First-principles data

GGA-PBEsol run on CdSnSb2 in I-42d (remark: without LO-TO splitting) finished: top optical phonon = 177 cm⁻¹
HSE run on Au2Ga2GeO6 in C2/m, P = 9 GPa (remark: without LO-TO splitting) finished: top optical phonon = 750 cm⁻¹
GGA-PBEsol run on V2TaSn in Cmcm, -2.25% biaxial strain parallel to (001) (remark: without LO-TO splitting) finished: top optical phonon = 317 cm⁻¹
GGA-PBEsol run on Ga7P2N2Sb3 in R3m (remark: without LO-TO splitting) finished: top optical phonon = 613 cm⁻¹
AM05 run on La2MgZnN in P4/mmm, P = 4.5 GPa (remark: without LO-TO splitting) finished: top optical phonon = 599 cm⁻¹
GGA-PBEsol run on CaYTiPt2 in I-4m2 (remark: without LO-TO splitting) finished: top optical phonon = 245 cm⁻¹
r²SCAN run on Ti2CuGe in P4/mmm (remark: without LO-TO splitting) finished: top optical phonon = 328 cm⁻¹
LDA run on 2H-WSe2, under +2.25% shear between [1-100] and [11-20] (remark: without LO-TO splitting) finished: top optical phonon = 309 cm⁻¹ [experiment: unstrained WSe2 (P63/mmc): highest zone-centre phonon 310 cm⁻¹ (resonant Raman scattering)]
r²SCAN run on Zr2RuHg in P4/mmm (remark: without LO-TO splitting) finished: top optical phonon = 219 cm⁻¹
GGA-PBEsol run on TaRuP in F-43m (remark: without LO-TO splitting) finished: top optical phonon = 290 cm⁻¹
GGA-PBEsol run on RbScO2 in P6_3/mmc, uniaxial [1-100] strain of +2% (remark: without LO-TO splitting) finished: top optical phonon = 576 cm⁻¹
rVV10 run on HfTiSe2Te2 in P-3m1 (remark: without LO-TO splitting) finished: top optical phonon = 253 cm⁻¹